First-principles data

WHfSTe₃, neutral sulfur monovacancy in a sheet, 36-atom supercell / PBEsol (remark: doubtful) / work function: 4.94 eV
orthorhombic TiNiSi (Pnma), (100) surface, 6.1 Å film / LDA / work function: 4.69 eV
ZrNiSi₂ (Pmn2₁, no. 31), (100) surface, film 7.7 angstroms in thickness / revPBE / work function: 3.91 eV
hcp Sc (P6₃/mmc, no. 194), (0001) surface, film 10.3 angstroms in thickness / PBE / work function: 3.46 eV; vs expt.: Sc (P63/mmc): work function = 3.5 eV
half-Heusler NbFeSb, (110) surface, film 10.5 angstroms in thickness / r2SCAN (remark: doubtful) / work function: 4.10 eV
CoPtGeSi (P21), (001) surface, 16.5 Å film / PBE / work function: 5.21 eV
HfTe2, sheet / r2SCAN+rVV10 / work function: 4.78 eV
Pt₃Se₄Te₂ (P3m1, no. 156), two-dimensional structure, layer count 2 / vdW-DF-cx (remark: doubtful) / work function: 4.87 eV
Sc4COCl4, neutral C-on-Cl antisite (site 1 of 2) in a sheet, 20-atom cell / PBEsol (remark: doubtful) / work function: 4.78 eV
RuCoAl₄ (R-3m, no. 166), (11-20) surface, film 6.1 angstroms in thickness / PBEsol / work function: 4.47 eV
Ti₃NbCN₃ (Cm, no. 8), (010) surface, film 7.5 angstroms in thickness / PBEsol / work function: 3.39 eV
WGeSi (I4mm, no. 107), (110) surface, film 9.2 angstroms in thickness / PBEsol / work function: 4.44 eV
ZrSeTe (P3m1, no. 156), two-dimensional structure, layer count 3 / LDA / work function: 5.18 eV
W (Im-3m, no. 229), (110) surface, film 8.9 angstroms in thickness / SCAN / work function: 4.92 eV; vs expt.: work function = 5.18 eV (single crystal, (110) face, extrapolated to 0 K from 1845-2136 K, thermionic)
LaSe, film with its surfaces parallel to the (110) planes, thickness ≈ 8 Å, Pb substituted for the outermost La / PBEsol / work function: 3.68 eV
PtAl₂ (I4/mcm, no. 140), (100) surface, film 12.2 angstroms in thickness / PBEsol / work function: 4.07 eV